formula  symmetry  case  observed  method  computed band gap [eV]
MgZnSe2  P1  -  -  LC-ωPBE  7.56
Ag2Sb2MnSe6  C2/m, #12  at the lattice parameters of Ag2Sb2MnS6  -  hybrid DFT (HSE06)  0.00
Y3ScGeBiS2  Pm  -  -  DFT-PBEsol  0.00
L12 TiIr3  Pm-3m  at 4 GPa  -  WC  0.00
Rh2Pt2Cu3  C2/m, #12  -  -  vdW-DF  0.00
FeSn (iron monostannide)  C2/m, #12  spin polarisation off  FeSn (P6/mmm): band gap 0 eV (metallic, no gap)  DFT (r2SCAN)  0.00
Rb2Na3Br5  C2/m, #12  [001] axis strained uniaxially by -0.5%  -  hybrid DFT (HSE06)  5.16
ZrPdAuIn  F-43m, #216  (111) plane strained biaxially by -2%  -  hybrid DFT (HSE06)  0.00
Ag2ZnF4  Aem2, #39  -  -  DFT-PBEsol  1.04
C11H7N  P21, #4  under 6 GPa pressure  -  DFT (LDA)  2.19
Cd3ZnSSe3  P3m1, #156  -  -  HLE17  1.58
PbSeS  P4/mbm, #127  -  -  DFT (LDA)  0.00